Computed values

TiSi2C3 in Imm2 by SevenNet-0 (machine-learned potential) -> average volume per atom 11 Å³ per atom
gadolinium pyrosilicate (Gd2Si2O7) in C2/m, +0.75% biaxial strain parallel to (100) by GGA-PBEsol -> average volume per atom 13 Å³ per atom [lab value: unstrained Gd2Si2O7 (P-1): volume 12.29 Å³/atom (diffraction)]
Y2RuMg in P4/mmm by MACE-MPA-0 (machine-learned potential) -> average volume per atom 24 Å³ per atom
TaNiGa in F-43m, +2% biaxial strain parallel to (001) by HSE -> average volume per atom 16 Å³ per atom
PbBi2S4 in R-3m by rVV10 -> average volume per atom 27 Å³ per atom [lab value: PbBi2S4 (Pnma): volume 24.86 Å³/atom (diffraction)]
CaCu3Ge in P4mm by GGA-PBEsol -> average volume per atom 17 Å³ per atom
Rb2Hg2TeSe in C2/m by r2SCAN+SOC -> average volume per atom 44 Å³ per atom
Ge5Sn in P21 by GFN1-xTB (tight binding) -> average volume per atom 22 Å³ per atom